PBEsol run on ordered W0.75Mo0.25Si2 (P2/m), ε_biax = -3.6% in the (010) plane finished: distance from W to its farthest first-shell neighbor = 2.612 Å, strain along the (010) plane normal = 1.299 %
HSEsol run on wurtzite gallium antimonide (P63mc) (remark: doubtful: the result may owe much to the strain of another method's geometry) finished: calculated band-gap energy = 0.38 eV; vs observed: GaSb (P63mc): band gap 0.84 eV (nanostructure, monochromated valence EELS onset)
PBE run on zirconium disulfide (ZrS2), ultrathin sheet, uniaxial strain of +4% parallel to the shortest primitive vector, no Poisson relaxation finished: ionization energy = 6.47 eV
PBE run on cubic silver oxide (Pn-3m) (remark: without LO-TO splitting) finished: ω_max(Γ) = 514 cm^-1; vs observed: highest zone-centre phonon 540 cm⁻¹ (powder, 300 K, far-infrared absorption)
PBE run on Sb (Fm-3m) finished: mass per unit volume = 7.363 g/cc, average distance from each atom to its closest neighbor = 3.386 Å, length of lattice vector a = 4.789 Å, ⟨d⟩ from the Sb site to its 12 NNs = 3.386 Å; vs observed: a = 4.61 Å (diffraction); Sb (hex, R-3m): density 6.697 g/cm³
PBE+D3(BJ) run on HgPSe3 (C2/m), ε_biax = -1% in the (001) plane finished: ΔE vs. the undeformed cell = 1.416 meV per atom, average in-plane normal stress (+ tensile, − compressive) = -0.894 GPa
LDA run on ordered GaP0.5As0.5 (F-43m) finished: energy relative to the ordered P-4m2 structure = 1.518 meV per atom
PBE+U run on V7LiO12 (C2/m) finished: formation energy = -2.37 eV/atom
LDA run on selenium (Se) (P3121), under uniaxial strain of +1.5% in the [0001] direction (remark: doubtful: the gap is so narrow that the bands may be inverted) finished: direction-averaged hole mass mh (harmonic mean) = 0.165 mₑ; vs observed: unstrained Se (trigonal, P3121): hole mass 1.4 m_e (density-of-states)
PBEsol run on Li3Mg3Ag2 (Amm2) finished: N(E) within ~0.2 eV of EF = 0.349 states/eV per atom
PBEsol run on ordered Ge0.4375Si0.5625 (Pm), ε_biax = +2.4% in the (010) plane finished: V/N = 22.1 Å³/atom
rev-vdW-DF2 run on SnSrO2 (P4mm) finished: CBM effective mass = 0.39 mₑ
PBEsol run on MgNb2 (P63/mmc) finished: N(E) within ~0.2 eV of EF = 0.731 states/eV per atom
non-SCC DFTB (tight binding) run on silica (SiO2) (Ima2) finished: V/N = 16.8 Å³/atom; vs observed: SiO2 (P3221): volume 12.56 Å³/atom (diffraction)
PBEsol run on BiFeO3 (R3c), -1.5% biaxial strain in the (0001) plane, other dimensions held (remark: not the ground state) finished: net magnetization = 0.60 μB/atom; vs observed: BiFeO3 (perovskite): saturation moment per atom 0.01 μB (in a saturating field, 5 K, weak ferromagnetism of canted antiferromagnet, epitaxial film, SQUID magnetometry)
PBE+D3(BJ) run on PtHfTe4 (P2/m) finished: N(E) within ~0.2 eV of EF = 0.376 states/eV per atom
rigid-ion Morse (force field) run on Zn6MgO7 (Imm2), ε_biax = +2% in the (001) plane finished: ΔE vs. the undeformed cell = 1.974 meV per atom, average in-plane normal stress (+ tensile, − compressive) = 1.265 GPa
PBE run on SnPtSe2S2, sheet, +3% biaxial strain in its plane finished: wavenumber of the lowest-lying optical phonon at the Brillouin zone centre (negative if imaginary) = 85.90 cm^-1
PBE run on VNb3N4 (R-3m), at 4 GPa finished: V/N = 10.2 Å³/atom
PBE+D3(BJ) run on WSnS3Se (Pm) finished: N(E) within ~0.4 eV of EF = 0.334 states/eV per atom
PBEsol run on Ti3NbO8 (P2/m) finished: formation energy = -3.01 eV/atom
LDA run on Al2In4P3Sb3 (Cm), (001)-plane biaxial strain: +3%, cell clamped out of plane finished: calculated band-gap energy = 0.00 eV
MACE-MPA-0+D3(BJ) (machine-learned potential) run on Sr2BiNbO6 (I4/m) (remark: without LO-TO splitting) finished: ω_max(Γ) = 727 cm^-1
PBE+D3(BJ) run on Mo2WTaSe8 (P-6m2), ε_biax = -1% in the (11-20) plane finished: V/N = 19.8 Å³/atom
PET-MAD-S 1.6 (machine-learned potential) run on Zr2Hf2C3P (R-3m) (remark: without LO-TO splitting) finished: ω_max(Γ) = 603 cm^-1
PBE run on SrNi2Bi2 (P21/m) finished: length of lattice vector a = 4.775 Å, lattice constant b = 4.658 Å, c lattice constant = 10.40 Å, lattice angle β of the conventional cell = 91.90 °
MACE-MPA-0 (machine-learned potential) run on Pt3GeSi (Cmcm) finished: V/N = 15.7 Å³/atom
PBEsol run on ordered Hf0.5Ti0.5Si (Cmmm) finished: formation energy = -0.55 eV/atom
LDA run on PbRbI2Br (P4/mmm) finished: direction-averaged hole mass mh (harmonic mean) = 0.150 mₑ
PBE run on SnRuBa2O6 (P4/mmm) finished: mass per unit volume = 7.063 g/cc, average distance from each atom to its closest neighbor = 2.207 Å, length of lattice vector a = 4.083 Å, c lattice constant = 8.326 Å, ⟨d⟩ from the Ba site to its 12 NNs = 2.906 Å
PBE run on PdMgO2 (Pmna) finished: calculated minimum direct energy gap = 1.179 eV
MACE-MPA-0 (machine-learned potential) run on GeTiO3 (Pm-3m) (remark: without LO-TO splitting) finished: ω_max(Γ) = 521 cm^-1